Calculated properties

Al3AsSb2 (P3m1), -1% equibiaxial strain in (10-10)
functional: PET-OMAD-S (machine-learned potential)
volume: 26.6 Å³/atom

TaTi2IrO8 (Pmmm)
functional: PET-OMat-S (machine-learned potential)
volume: 11.2 Å³/atom

Sc3Co2Si3 (Cmcm)
functional: GGA-PBEsol
volume: 15.2 Å³/atom

MgSnAs2 (P3m1)
functional: SCAN
volume: 27.7 Å³/atom

Ge9Sn2Si (Cm), uniaxial [001] strain of +1.5%
functional: r²SCAN
volume: 24.7 Å³/atom

cubic CsPbBr3 (Pm-3m)
functional: PET-OMat-S (machine-learned potential)
volume: 43.3 Å³/atom
lab value: volume = 40.45 Å³/atom (diffraction)

Lu4CoGa12 (Im-3m)
functional: GGA-PBE
volume: 18.0 Å³/atom

TiO2(B) (C2/m)
functional: GGA-PBE
volume: 12.2 Å³/atom
lab value: TiO2 (P42/mnm): volume = 10.39 Å³/atom (diffraction)

Al3N2P (Imm2)
functional: SevenNet-0 (machine-learned potential)
volume: 13.2 Å³/atom

AlB4N3As2 (Cm)
functional: r²SCAN+D3(BJ)
volume: 13.3 Å³/atom

BaCd2P2 (P-3m1), +0.5% biaxial strain in the (11-20) plane
functional: GGA-PBE
volume: 26.3 Å³/atom

CoNi2OF4 (Cmc2_1)
functional: PBE+U
volume: 12.6 Å³/atom